Simulation summary

Q: What does BEEF-vdW give for Ti5In2N3 (R-3m) (remark: doubtful: it includes the strain energy of another functional's geometry)?
A: The enthalpy of formation is -1.1 eV per atom.

Task: estimate the r2SCAN meta-GGA result for TiV2CrN4 (R3m) (same cell size and shape as TiNb2CrN4).
Answer: DOS within ~0.2 eV of EF 0.644 states/eV per atom, spin polarization near EF 43.39 % and largest on-site spin moment 2.781 μ_B

Q: What does rVV10 give for Ga2Se2Te (R3m) (remark: without LO-TO splitting)?
A: The highest Γ-point phonon frequency is 211 cm^-1.

Task: estimate the PET-OMat-S (machine-learned potential) result for Mo2WN (P63/mmc) (remark: without LO-TO splitting).
Answer: highest Γ-point phonon frequency 543 cm^-1

Q: What does rev-vdW-DF2 give for MgSn2Br6 (C2/m)?
A: The bulk modulus K is 18 GPa.

Task: estimate the PET-OMat-S (machine-learned potential) result for Be2Mg3Se2Te3 (R3m).
Answer: bulk modulus K 43 GPa

Task: estimate the r2SCAN meta-GGA result for FeCoRuGe (R3m).
Answer: DOS within ~0.4 eV of EF 0.274 states/eV per atom, spin polarization near EF 50.30 % and largest on-site spin moment 3.161 μ_B

Q: What does r2SCAN meta-GGA give for YNi2Ge2 (P4/nmm)?
A: The DOS within ~0.2 eV of EF is 0.525 states/eV per atom.

Q: What does DFT (PBEsol) give for ZnAl2O4 spinel (Fd-3m)?
A: The mean atomic volume is 9 A^3/atom.
In the lab, ZnAl2O4 (Fd-3m) shows a volume of 9.46 Å³/atom (diffraction).

Task: estimate the HSE12s result for CoAl8 (I4/mmm).
Answer: mean atomic volume 15 A^3/atom

Q: What does HSE12s give for CaCu2Al (R-3m)?
A: The calculated bandgap energy is 0.0 eV.

Task: estimate the r2SCAN meta-GGA result for Nb5Cr (Cmmm).
Answer: a 4.708 angstrom, unit cell dimension b 13.33 angstrom, c-axis lattice parameter 3.237 angstrom, ρ 8.445 g/cm3 and average nearest-neighbor distance ⟨dNN⟩ 2.683 angstrom